Calculated properties

At the r²SCAN+rVV10 level, orthorhombic NaIn4Br5 [Cmcm, orthorhombic] shows a volume of 31.7 Å^3/atom. According to r2SCAN, PdF2 [Pa-3] has a volume of 12.6 Å^3/atom. In the lab, PdF2 (P42/mnm) shows a volume of 13.87 Å³/atom (diffraction). According to r²SCAN+rVV10, rhombohedral NaMg4Sb3 [R-3m, rhombohedral] (spin-restricted) has a volume of 27.9 Å^3/atom. According to HSE06, cubic NaMgF3 has a volume of 11.9 Å^3/atom. Experiment gives NaMgF3 (Pnma) a volume of 11.25 Å³/atom (250 K, diffraction). At the r²SCAN+rVV10 level, cubic Cs2ReCl6 [Fm-3m, cubic] shows a volume of 29.2 Å^3/atom. In the lab, it shows a volume of 29.96 Å³/atom (diffraction). At the r2SCAN level, Zr4Pd3Sn4 [P-43m] shows a volume of 22.3 Å^3/atom. At the HSEsol level, TlCu2S2 [I4/mmm] shows a volume of 18.3 Å^3/atom. In the lab, it shows a volume of 19.09 Å³/atom (diffraction). At the r2SCAN level, cubic FeCo2Ni [Pm-3m, cubic] shows a volume of 11.1 Å^3/atom. At the r²SCANh level, orthorhombic Zn2Al3As3Te2 [Imm2, orthorhombic] shows a volume of 24.9 Å^3/atom. At the r²SCAN+rVV10 level, Sr2SbI [R-3m] shows a volume of 39.3 Å^3/atom. According to PBE, cubic K2LiIrO6 [Fm-3m, cubic] has a volume of 13.4 Å^3/atom. At the PBE level, orthorhombic ZrNiGa [Pnma, orthorhombic] (spin-restricted) shows a volume of 16.0 Å^3/atom. According to r2SCAN, monoclinic Ti4NbGaTe2 [C2/m, monoclinic] has a volume of 17.6 Å^3/atom. At the PBE level, rhombohedral Mg2Ni3P [R-3m, rhombohedral] shows a volume of 13.0 Å^3/atom. At the r²SCAN+rVV10 level, trigonal Rb3AlV2O8 [P-3m1, trigonal] shows a volume of 15.0 Å^3/atom. According to r²SCAN+rVV10, rhombohedral Sr3BiO3I3 [R-3, rhombohedral] has a volume of 37.6 Å^3/atom. According to r²SCAN+rVV10, hexagonal TiOsP [P-62m, hexagonal] has a volume of 13.7 Å^3/atom. According to r2SCAN, orthorhombic Fe2Ni2PdPt3 [Pmmm, orthorhombic] has a volume of 13.5 Å^3/atom. At the r2SCAN level, trigonal ThMg2C2 [P-3m1, trigonal] shows a volume of 15.8 Å^3/atom. According to r2SCAN, monoclinic Ba3Fe4Ni2As6 [C2/m, monoclinic] has a volume of 20.8 Å^3/atom. At the PBE level, tetragonal YFe2Ge2 [I4/mmm, tetragonal] shows a volume of 16.3 Å^3/atom. According to r2SCAN, orthorhombic DyPtGe2 [Immm, orthorhombic] has a volume of 19.2 Å^3/atom. Measurements on it find a volume of 19.13 Å³/atom (diffraction). At the r2SCAN level, hexagonal CaYAu2Si2 [P-6m2, hexagonal] shows a volume of 21.1 Å^3/atom. According to r2SCAN, orthorhombic PrBi2 [Cmce, orthorhombic] has a volume of 32.7 Å^3/atom. According to PBE, tetragonal Heusler Rh2FeSn has a volume of 15.2 Å^3/atom. At the PBE level, LiIr [P-6m2] shows a volume of 13.5 Å^3/atom. As measured, it has a volume of 13.36 Å³/atom (diffraction). According to r2SCAN, monoclinic KIrCl4F2 [C2/c, monoclinic] has a volume of 25.7 Å^3/atom. According to r2SCAN, hexagonal SmRhSn [P-62m, hexagonal] has a volume of 21.7 Å^3/atom. At the r²SCAN+rVV10 level, α-K2ZnBr4 shows a volume of 32.0 Å^3/atom. Experiment gives it a volume of 33.26 Å³/atom (291 K, diffraction). At the r²SCAN+rVV10 level, rhombohedral KNbI6 [R-3, rhombohedral] shows a volume of 41.8 Å^3/atom. At the r²SCAN+rVV10 level, tetragonal Cs2TaOF5 [I4mm, tetragonal] shows a volume of 20.7 Å^3/atom. At the vdW-DF-cx level, K3Ba2CaBi3 [Imm2] shows a volume of 44.8 Å^3/atom.